First-principles data

| Crystal | Space group | Functional | Volume [Å³/atom] | measured |
|---|---|---|---|---|
| monoclinic Na2LiNbSi4O12 | P21, no. 4 | r2SCAN | 11.6 | - |
| orthorhombic Cd3SiO4F2 | Cmc21, no. 36 | HSE06 | 12.7 | - |
| WNi9Pt2 | C2/m | r2SCAN | 11.7 | - |
| orthorhombic W4BeB4 | Amm2, no. 38 | r2SCAN | 10.1 | - |
| tetragonal Li2PrBO4 | I-42m, no. 121 | r2SCAN | 9.7 | - |
| trigonal InPO4 | P3121, no. 152 | r2SCAN | 13.9 | InPO4 (Cmcm): volume 11.75 Å³/atom (diffraction) |
| tetragonal LiFePt2 | P4/mmm, no. 123 | r2SCAN | 13.5 | - |
| tetragonal Cu3Hg2Al3Te8 | P-4, no. 81 | r2SCAN | 29.2 | - |
| monoclinic CaLa23V7BO48 | Pm, no. 6 | HSE06 | 15.8 | - |
| orthorhombic Fe2NiPt2Cu | Fdd2, no. 43 | r2SCAN | 13.0 | - |
| orthorhombic CsKAl6O4N4 | C222, no. 21 | r2SCAN+rVV10 | 12.3 | - |
| cubic Ni6IrO8 | Fm-3m, no. 225 | r2SCAN | 9.8 | - |
| TiVAl2 | I4/mmm | r2SCAN | 15.3 | - |
| tetragonal TaMo7Ge4Si12 | P4/mmm, no. 123 | r2SCAN | 13.9 | - |
| monoclinic Ca11ThC24 | Pm, no. 6 | r2SCANh | 16.0 | - |
| hexagonal MoTe2 | P-62c, no. 190 | r2SCAN+rVV10 | 26.9 | MoTe2 (P63/mmc): volume 24.96 Å³/atom (diffraction) |